DFT results

Task: estimate the r2SCAN+SOC result for HfV5C3N3 (space group P3m1).
Answer: average volume per atom 9.3 A^3/atom

Task: estimate the DFT-PBEsol result for BaPdSbO6 (space group P312).
Answer: average volume per atom 15.3 A^3/atom

Q: What does DFT (r2SCAN) give for ordered Ba0.5Ca0.5WO4 (space group I-4m2)?
A: The average volume per atom is 17.3 A^3/atom.

Q: What does hybrid DFT (HSE06) give for CaCd2ZnO4 (space group Imma)?
A: The average volume per atom is 12.4 A^3/atom.

Q: What does DFT-PBEsol give for WSiC2 (space group Pmn21)?
A: The average volume per atom is 11.5 A^3/atom.

Task: estimate the r2SCAN+D3(BJ) result for CsNbO3 (space group R3m).
Answer: average volume per atom 15.1 A^3/atom
Experiment gives CsNbO3 (P21/c) a volume of 18.67 Å³/atom (diffraction).

Task: estimate the PBEsol0 result for KIrTe2 (space group P-3m1).
Answer: average volume per atom 27.2 A^3/atom

Q: What does hybrid DFT (HSE06) give for Mg2ScWS5O (space group P1)?
A: The average volume per atom is 18.4 A^3/atom.

Task: estimate the DFT (LDA) result for Al4NSb3 (space group I-42m) (uniaxially strained by +4.5% along [110]).
Answer: average volume per atom 22.5 A^3/atom

Q: What does hybrid DFT (HSE06) give for LaCd3Al2 (space group P6/mmm)?
A: The average volume per atom is 23.0 A^3/atom.

Task: estimate the PBEsol+D3 result for ε-In2S3 ((11-20) biaxial strain, ε = -3%).
Answer: average volume per atom 21.4 A^3/atom
Experimentally, unstrained In2S3 (R-3c) has a volume of 21.83 Å³/atom (diffraction).

Task: estimate the PET-OMAD-S (machine-learned potential) result for Al3As2Sb (space group I-4m2) (under an applied pressure of 4 GPa).
Answer: average volume per atom 23.5 A^3/atom